Task: estimate the MACE-MPA-0 (machine-learned potential) result for YbTlBr3 in Pm-3m.
Answer: isotropic aggregate V_P 2.436 km/s, isotropic aggregate V_S 1.294 km/s and θ_D from the mean sound velocity 129.6 K

Task: estimate the MACE-MPA-0 (machine-learned potential) result for NpTe in Pm-3m.
Answer: isotropic aggregate V_P 3.148 km/s, isotropic aggregate V_S 1.738 km/s and θ_D from the mean sound velocity 193.5 K

Task: estimate the r2SCAN meta-GGA result for SnZnLi2 in F-43m.
Answer: isotropic aggregate V_P 4.319 km/s, isotropic aggregate V_S 2.583 km/s and θ_D from the mean sound velocity 331.4 K

Q: What does HSE06 hybrid DFT give for AuFe4Ta in F-43m (remark: doubtful)?
A: The isotropic aggregate V_P is 4.692 km/s, the isotropic aggregate V_S is 2.452 km/s and the θ_D from the mean sound velocity is 339.0 K.

Q: What does GGA-PBEsol give for CuPd3Fe in Cmcm?
A: The isotropic aggregate V_P is 5.173 km/s, the isotropic aggregate V_S is 2.583 km/s and the θ_D from the mean sound velocity is 362.7 K.

Task: estimate the GGA-PBEsol result for HgPd7 in Fm-3m.
Answer: isotropic aggregate V_P 4.477 km/s, isotropic aggregate V_S 2.031 km/s and θ_D from the mean sound velocity 275.6 K

Task: estimate the GGA-PBEsol result for Tl3PoF in Pm-3m.
Answer: isotropic aggregate V_P 2.288 km/s, isotropic aggregate V_S 1.179 km/s and θ_D from the mean sound velocity 128.7 K

Task: estimate the SevenNet-0 (machine-learned potential) result for SnIr7 in Fm-3m.
Answer: isotropic aggregate V_P 4.401 km/s, isotropic aggregate V_S 1.750 km/s and θ_D from the mean sound velocity 238.5 K

Q: What does PET-OMat-S (machine-learned potential) give for Pd12Re in Im-3?
A: The isotropic aggregate V_P is 4.349 km/s, the isotropic aggregate V_S is 2.007 km/s and the θ_D from the mean sound velocity is 268.2 K.

Task: estimate the GFN1-xTB (tight binding) result for AgCuMgI4 in Ama2.
Answer: isotropic aggregate V_P 2.365 km/s, isotropic aggregate V_S 1.286 km/s and θ_D from the mean sound velocity 130.8 K

Task: estimate the DFT-LDA result for Hg6TeS5 in P31m.
Answer: isotropic aggregate V_P 3.234 km/s, isotropic aggregate V_S 1.245 km/s and θ_D from the mean sound velocity 141.6 K

Q: What does SevenNet-0 (machine-learned potential) give for dirubidium oxide (Rb2O) in Fm-3m (with the lattice vectors of K2O)?
A: The isotropic aggregate V_P is 4.056 km/s, the isotropic aggregate V_S is 1.999 km/s and the θ_D from the mean sound velocity is 236.4 K.

Task: estimate the PET-OMat-S (machine-learned potential) result for Ni2Nb in Fd-3m.
Answer: isotropic aggregate V_P 5.902 km/s, isotropic aggregate V_S 3.090 km/s and θ_D from the mean sound velocity 437.7 K

Q: What does GGA-PBEsol give for AlGaBP3 in Cm?
A: The isotropic aggregate V_P is 7.678 km/s, the isotropic aggregate V_S is 4.501 km/s and the θ_D from the mean sound velocity is 577.5 K.

Task: estimate the GGA-PBEsol result for Pd2V2GeSi in Pmc2_1.
Answer: isotropic aggregate V_P 5.909 km/s, isotropic aggregate V_S 3.033 km/s and θ_D from the mean sound velocity 419.4 K

Task: estimate the MACE-MPA-0 (machine-learned potential) result for CsCl-type YMg.
Answer: isotropic aggregate V_P 4.861 km/s, isotropic aggregate V_S 2.867 km/s and θ_D from the mean sound velocity 313.0 K

Task: estimate the SevenNet-0 (machine-learned potential) result for Cu4RuTa in F-43m.
Answer: isotropic aggregate V_P 4.282 km/s, isotropic aggregate V_S 1.532 km/s and θ_D from the mean sound velocity 221.2 K

Q: What does MACE-MPA-0 (machine-learned potential) give for La2PbO4 in Fd-3m?
A: The isotropic aggregate V_P is 3.806 km/s, the isotropic aggregate V_S is 1.651 km/s and the θ_D from the mean sound velocity is 204.8 K.

Q: What does GGA-PBEsol give for CsKNaSb in P-3m1 (remark: doubtful)?
A: The isotropic aggregate V_P is 2.766 km/s, the isotropic aggregate V_S is 1.641 km/s and the θ_D from the mean sound velocity is 157.8 K.

Q: What does GGA-PBEsol give for SbScO3 in R3m?
A: The isotropic aggregate V_P is 5.192 km/s, the isotropic aggregate V_S is 2.647 km/s and the θ_D from the mean sound velocity is 361.7 K.

As measured, W (Im-3m) has a transverse speed of sound of 2887 m/s (293 K, annealed). As measured, W (Pm-3n) has a longitudinal speed of sound of 4.907 km/s (film, picosecond ultrasonics). As measured, W (bcc, Im-3m) has a Debye temperature of 315 K (calorimetric).
Task: estimate the GFN1-xTB (tight binding) result for A15 wolfram.
Answer: isotropic aggregate V_P 4.738 km/s, isotropic aggregate V_S 2.214 km/s and θ_D from the mean sound velocity 284.7 K

As measured, Ir (Fm-3m) has a longitudinal speed of sound of 5380 m/s (fcc, 293 K), a transverse speed of sound of 3042 m/s (polycrystal, 293 K) and a Debye temperature of 420 K (low-temperature value).
Q: What does PET-OMat-S (machine-learned potential) give for fcc iridium in Fm-3m?
A: The isotropic aggregate V_P is 5.311 km/s, the isotropic aggregate V_S is 3.122 km/s and the θ_D from the mean sound velocity is 422.3 K.

Q: What does MACE-MPA-0 (machine-learned potential) give for GaNiW4S8 in F-43m?
A: The isotropic aggregate V_P is 5.560 km/s, the isotropic aggregate V_S is 2.867 km/s and the θ_D from the mean sound velocity is 368.9 K.

Task: estimate the r2SCAN meta-GGA result for Co2NiTi in P4/mmm (remark: doubtful).
Answer: isotropic aggregate V_P 6.281 km/s, isotropic aggregate V_S 3.475 km/s and θ_D from the mean sound velocity 509.6 K

Task: estimate the GGA-PBEsol result for HgIr7 in Fm-3m.
Answer: isotropic aggregate V_P 5.051 km/s, isotropic aggregate V_S 2.744 km/s and θ_D from the mean sound velocity 372.1 K

Q: What does GGA-PBEsol give for MoTaCr2C4 in P2/m?
A: The isotropic aggregate V_P is 7.665 km/s, the isotropic aggregate V_S is 4.393 km/s and the θ_D from the mean sound velocity is 685.5 K.

Task: estimate the r2SCAN meta-GGA result for Ni2Co3Rh in Amm2.
Answer: isotropic aggregate V_P 6.026 km/s, isotropic aggregate V_S 3.115 km/s and θ_D from the mean sound velocity 462.6 K

Q: What does DFT-LDA give for HfCrIr6 in P4/mmm?
A: The isotropic aggregate V_P is 5.512 km/s, the isotropic aggregate V_S is 3.182 km/s and the θ_D from the mean sound velocity is 435.9 K.

Q: What does DFT-LDA give for AlFe2 in P-3m1?
A: The isotropic aggregate V_P is 6.695 km/s, the isotropic aggregate V_S is 3.627 km/s and the θ_D from the mean sound velocity is 535.3 K.

Task: estimate the PET-OMAD-S (machine-learned potential) result for SnCu4Sr in F-43m.
Answer: isotropic aggregate V_P 4.186 km/s, isotropic aggregate V_S 2.214 km/s and θ_D from the mean sound velocity 291.5 K

Task: estimate the PET-OMat-S (machine-learned potential) result for LiCu4In in F-43m.
Answer: isotropic aggregate V_P 4.160 km/s, isotropic aggregate V_S 2.031 km/s and θ_D from the mean sound velocity 280.0 K

Experimentally, MnB2 (P6/mmm) has a Debye temperature of 630 K (calorimetric, low-temperature heat capacity).
Task: estimate the GGA-PBEsol result for MnB2 in P6/mmm (remark: not the ground state).
Answer: isotropic aggregate V_P 9.581 km/s, isotropic aggregate V_S 5.666 km/s and θ_D from the mean sound velocity 961.5 K